DFT results

DFT-PBEsol run on Ca2TiSnO6 (calcium titanium tin oxide) (space group Fm-3m) finished: E_form = -2.7 eV per atom
DFT (LDA) run on C10H8N2 (space group P2_1/c) finished: E_form = 0.1 eV per atom
DFT (r2SCAN) run on VCu2 (space group Cmcm) finished: E_form = 0.2 eV per atom
DFT-PBEsol run on intermetallic MgHfTiAg (space group P4mm) finished: E_form = -0.1 eV per atom
r²SCAN+rVV10 run on MgBi2O4 (space group C2/m) finished: E_form = -1.7 eV per atom
PET-OMat-S (machine-learned potential) run on PtAl4Pb (space group P4/mmm) (remark: doubtful: it relaxed to a cell whose proportions differ from the given one's by over 8%) finished: E_form = -0.3 eV per atom
r²SCAN+SOC run on intermetallic Pt2Al (space group P6_3/mmc) finished: E_form = -0.8 eV per atom; vs experiment: Pt2Al (Pmma): formation enthalpy -264 kJ/mol (quoted from the de Boer 1988 and Pretorius 1991 compilations)
SevenNet-l3i5 (machine-learned potential) run on intermetallic MnMoRh2 (space group P4/mmm) (remark: not the ground state) finished: E_form = -0.2 eV per atom
DFT-PBEsol run on Pd6Se (space group R-3m) finished: E_form = 0.0 eV per atom
DFT-PBEsol run on Al6C3N2 (space group R-3m) (remark: doubtful: it includes the strain energy of another functional's geometry) finished: E_form = -0.5 eV per atom
DFT (r2SCAN) run on Ti3VCo4 (space group P4/mmm) (remark: doubtful: it includes the strain energy of another functional's geometry) finished: E_form = -0.3 eV per atom
DFT (r2SCAN) run on HfZrTi2Si8 (space group Pm) finished: E_form = -0.6 eV per atom
DFT (LDA) run on Nb4CrOsB4 (space group P4/m) finished: E_form = -0.7 eV per atom
MACE-MPA-0 (machine-learned potential) run on SrAuCdGe2 (strontium gold cadmium germanide) (space group I-4m2) finished: E_form = -0.4 eV per atom
DFT (r2SCAN) run on Tl4SnSe8 (space group R3m) finished: E_form = -0.2 eV per atom
vdW-DF-C09 run on Ni12AlAs3 (nickel aluminum arsenide) (space group P4/mmm) (remark: doubtful: it includes the strain energy of another functional's geometry) finished: E_form = -0.2 eV per atom
DFT (LDA) run on Bi4Se7Si (space group P-3m1) (remark: doubtful: it includes the strain energy of another functional's geometry) finished: E_form = -0.3 eV per atom
hybrid DFT (HSE06) run on RbFeGaF6 (rubidium iron gallium fluoride) (space group P312) finished: E_form = -2.8 eV per atom
DFT-PBEsol run on PbHg2ZnS4 (lead mercury zinc sulfide) (space group R3m) finished: E_form = -0.3 eV per atom
PET-OMat-S (machine-learned potential) run on Cd3SbI3 (space group Pm) finished: E_form = -0.5 eV per atom
RPA@r²SCAN run on NaHF2 (space group R-3m) (remark: doubtful: it includes the strain energy of another functional's geometry) finished: E_form = -2.3 eV per atom; vs experiment: formation enthalpy -920.5 kJ/mol (298.15 K, evaluated thermochemical table)
DFT (r2SCAN) run on Ga4Al3N7 (gallium aluminum nitride) (space group R3m) finished: E_form = -0.7 eV per atom
MS0 run on Ca5Ga2N4 (calcium gallium nitride) (space group Cmce) (remark: doubtful: it includes the strain energy of another functional's geometry) finished: E_form = -0.8 eV per atom
rSCAN run on Pb3SeTe2 (space group P-3m1) finished: E_form = -0.6 eV per atom